[GW (G₀W₀@PBE)] Li9Bi2Sb (Immm): calculated energy band gap = 0.91 eV
[HSE03] Ge3N4 (I-43d): calculated widest band gap in the vicinity of the Fermi level = 2.712 eV, calculated E_gap (HOMO-LUMO) = 2.712 eV
[DFT (PBE)] Ru9Hg3BC2 (P-3m1): volume = 14.0 Å^3/atom
[MACE-MPA-0 (machine-learned potential)] rutile-type calcium dibromide: formation energy per atom = -2.21 eV/atom [measured: CaBr2 (Pnnm): formation enthalpy = -682.8 kJ/mol]
[HSE06@PBE] monoclinic Hf3S5Se (Cm), nanosheet, 1 monolayer: calculated energy band gap = 1.84 eV [measured: bulk Hf3S5Se (alloy, P-3m1): band gap = 1.73 eV (300 K, optical absorption edge)]
[PET-OMat-S (machine-learned potential)] trigonal Si3Ge2Sn (P3m1): lowest zone-center optical phonon frequency (negative if imaginary) = 57.11 1/cm
[r²SCAN+D3(BJ)] trigonal TiSn2S6 (P-3m1), Zr_Sn center, site fraction 1/8: substitution energy = -3.18 eV
[GFN1-xTB (tight binding)] rhombohedral AlGaPAs (R3m): volume = 22.2 Å^3/atom
[DFT-LDA] (11-20)-oriented trigonal lanthanum yttriate surface (P-3m1), 5.6 Å thick: electron affinity (EA) = 1.72 eV
[r2SCAN meta-GGA] NbAsP (C2/m), (100) surface, 11.9 Å film: electron work function = 3.75 eV
[DFT (PBEsol)] Ta5Nb (P2/m), (100) surface, 11.4 Å film: surface energy per unit area = 2.90 J m⁻²
[DFT (PBEsol)] tetragonal ordered Sn0.2Si0.8C (I-4), Sn_Si^0 center, relative to the pure elements, supercell of 30 atoms: energy of formation = 2.68 eV
[DFT (PBE)] hexagonal MgMn6AlGa2As3 (P-6m2): volume = 14.5 Å^3/atom
[DFT (PBEsol)] (010)-oriented orthorhombic Ga2AlAs3 surface (Imm2), 12.1 Å thick: calculated energy band gap = 0.84 eV
[PET-OMat-S (machine-learned potential)] GeAsSe, neutral As vacancy in a sheet, 24-atom cell, from the pure elements: energy of formation = 1.29 eV
[B3LYP] (11-20)-oriented rhombohedral tetraaluminium tricarbide surface, 5.0 Å thick: ionization energy = 5.07 eV